DFT results

Nb2TaSiGe (Cmmm, orthorhombic), m/n superlattice, m = 2, n = 2; PBEsol; enthalpy of formation: -0.59 eV atom⁻¹
CaIrPtSiGe (Pmm2), 1 + 1 superlattice; optB86b-vdW; theoretical band gap: 0.00 eV
ZnHg3SeSTe2 (P3m1, trigonal), m/n superlattice, m = 1, n = 1; Stillinger-Weber (force field); elastic stiffness c44: 17.89 GPa; frequency of the highest optical mode at Γ in the computed cell: 329.8 1/cm; Voigt-Reuss-Hill Poisson ratio ν_VRH: 0.343; polycrystalline longitudinal elastic wave velocity v_l: 3.184 km/s; polycrystalline transverse sound velocity: 1.556 km/s; elastic Debye temperature θ_D: 170.1 K
NbHfMgC (P2/m, monoclinic), m/n superlattice, m = 1, n = 1; PBEsol; atomic volume: 16.6 Å3/atom
Ti4CN (Pmma, orthorhombic), m/n superlattice, m = 2, n = 2; GFN1-xTB (tight binding); atomic volume: 12.5 Å3/atom
AuLiSe (Cmcm, orthorhombic); M05; theoretical band gap: 2.61 eV
SnPbBiSbO4Cl2 (Amm2), 1 + 1 superlattice; MACE-MPA-0 (machine-learned potential); atomic volume: 19.9 Å3/atom
CrV2C (Cmcm); r2SCAN; enthalpy of formation: -0.18 eV atom⁻¹
Sr6SnSiO2 (P4/mmm), 1 + 1 superlattice; PBEsol0; atomic volume: 25.6 Å3/atom
Pd3Pt2Co2Fe (I4mm, tetragonal), m/n superlattice, m = 1, n = 1; PBEsol+DMFT; theoretical band gap: 0.00 eV
CrC (P6_3/mmc, hexagonal); PBEsol; density of states within about 0.4 eV of the Fermi energy: 0.529 states/eV per atom
Ga2Al2WCrTi4 (Pm, monoclinic), m/n superlattice, m = 4, n = 4; PET-OMat-S (machine-learned potential); Hill-averaged shear modulus G_H: 54.36 GPa; E_Hill: 140.7 GPa; Voigt-Reuss-Hill Poisson ratio ν_VRH: 0.294; polycrystalline longitudinal elastic wave velocity v_l: 5.384 km/s; polycrystalline transverse sound velocity: 2.907 km/s; elastic Debye temperature θ_D: 383.2 K
TiGeO4 (Cmmm), 1 + 1 superlattice; HSE06; 50th-percentile optical transition energy: 9.109 eV
NiPt2Ta (I4/mmm, tetragonal); BEEF-vdW; enthalpy of formation: -0.62 eV atom⁻¹
rock-salt KBr; AM05; low-frequency dielectric constant: 5.9 [measured: static permittivity = 4.78 (NaCl structure)]
AgYTe2 (P-3m1, trigonal); optB88-vdW; average electron effective mass: 0.49 m_0
HfV2MoN2 (Imm2); PBEsol; density of states within about 0.4 eV of the Fermi energy: 0.698 states/eV per atom
Fe2Ga (P-3m1); PBEsol; density of states within about 0.4 eV of the Fermi energy: 0.566 states/eV per atom; near-E_F spin polarization: -23.00 %; maximum spin magnetic moment on a single atom: 2.207 μB; spin-orbit-induced magnetic anisotropy energy (positive for an easy axis): -0.051 meV/atom; magnetocrystalline anisotropy energy density (positive for an easy axis): -0.684 MJ/m³; orbital magnetic moment of the most magnetic element: 0.047 μB
FeN2 (Pnnm); RPA@r2SCAN; enthalpy of formation: 0.31 eV atom⁻¹
rock-salt TaC; r2SCAN; Voigt-Reuss-Hill Poisson ratio ν_VRH: 0.223; polycrystalline longitudinal elastic wave velocity v_l: 6.711 km/s; polycrystalline transverse sound velocity: 4.006 km/s; elastic Debye temperature θ_D: 591.7 K [measured: Poisson's ratio = 0.24 (experiment of Brown et al. 1966), Debye temperature = 590 K (rock salt, powder, calorimetric, specific heat)]
ScInN2 (P-4m2), 1 + 1 superlattice; PBEsol; elastic Debye temperature θ_D: 395.5 K
BiYO3 (P3m1, trigonal), m/n superlattice, m = 1, n = 1; r2SCAN; elastic Debye temperature θ_D: 317.2 K
Ti6CN2 (P-31m, trigonal); MACE-MPA-0 (machine-learned potential); atomic volume: 12.7 Å3/atom
AuAgRb2C4 (Pmmm, orthorhombic), m/n superlattice, m = 1, n = 1; HSE06; density: 3.858 g/cm³; average nearest-neighbor distance: 1.959 angstrom; lattice parameter a: 5.180 angstrom; b: 5.276 angstrom; unit-cell edge length c: 8.250 angstrom; average distance between Au and its 2 nearest neighbours: 1.972 angstrom
BiMgBaH (P4/nmm, tetragonal); PET-OMat-S (machine-learned potential); elastic stiffness c44: 26.34 GPa; Voigt-Reuss-Hill Poisson ratio ν_VRH: 0.226; polycrystalline longitudinal elastic wave velocity v_l: 2.933 km/s; polycrystalline transverse sound velocity: 1.745 km/s; elastic Debye temperature θ_D: 191.7 K
Mg2SeS (Pca2_1, orthorhombic), m/n superlattice, m = 2, n = 2; TASK (remark: doubtful); directional harmonic mean hole mass ⟨1/m_h*⟩⁻¹: 0.940 m_0
W2ZrHfSi2 (Fmm2, orthorhombic); PBEsol; density of states within about 0.4 eV of the Fermi energy: 0.670 states/eV per atom
MnTaO2F4 (P4/mmm, tetragonal), m/n superlattice, m = 2, n = 2; PBEsol (remark: not the ground state); atomic volume: 14.7 Å3/atom
ZnIrVMg (F-43m, cubic); r2SCAN; density: 9.694 g/cm³; average nearest-neighbor distance: 2.646 angstrom; lattice parameter a: 6.110 angstrom; average distance between V and its 8 nearest neighbours: 2.646 angstrom
Ba2KCsSb2 (P-6m2, hexagonal), m/n superlattice, m = 2, n = 2; HSEsol; bulk elastic modulus: 25 GPa
MoTaN (P4/nmm, tetragonal); mBEEF; theoretical band gap: 0.00 eV
SnMgSi2O6, nanosheet, two monolayers in the same orientation, tin above silicon; HSE12 (remark: doubtful); valence band maximum below the vacuum level: 4.41 eV